compound	space group	functional	remark	result	experiment
orthorhombic sodium metagermanate	No. 36	r²SCAN+rVV10	-	formation energy -2.0 eV per atom	-
KBa2Si2Cl	Cmmm	DFT (PBEsol)	-	mean atomic volume 32 Å³/atom	-
orthorhombic RuMoGe	No. 62	DFT (r2SCAN)	-	total magnetic moment per atom 0.0 μB per atom	-
hexagonal rubidium auride	No. 194	r²SCAN+rVV10	-	formation energy -0.3 eV per atom	-
tetragonal ScRbH4	No. 123	DFT (r2SCAN)	-	density 2.23 g/cm³; decomposition energy ΔEd (compound minus competing phases) 156 meV per atom; cohesive energy 2.68 eV per atom	-
orthorhombic Cs3BN2	No. 71	r²SCAN+rVV10	-	total magnetic moment per atom 0.0 μB per atom	-
hexagonal caesium lead bromide	No. 194	r²SCAN+rVV10	without LO-TO splitting	ω_max(Γ) 151 cm^-1	-
orthorhombic Hf2CeO6	No. 29	hybrid DFT (HSE06)	-	theoretical energy gap 3.5 eV	-
orthorhombic CaGe	No. 63	DFT (r2SCAN)	-	mean atomic volume 25 Å³/atom	-
hexagonal In2CaP2	No. 194	r²SCAN, of the electrons alone, at long wavelengths	-	double refraction 0.136; index of refraction 3.180	-
rhombohedral MgPb2TeO6	No. 146	DFT (r2SCAN)	without LO-TO splitting	ω_max(Γ) 747 cm^-1	MgPb2TeO6 (Fm-3m): highest zone-centre phonon = 761 cm⁻¹ (powder, Raman)
cubic In2Pd	No. 225	DFT (r2SCAN)	-	resistivity ρ at 300 K 6 μΩ·cm	-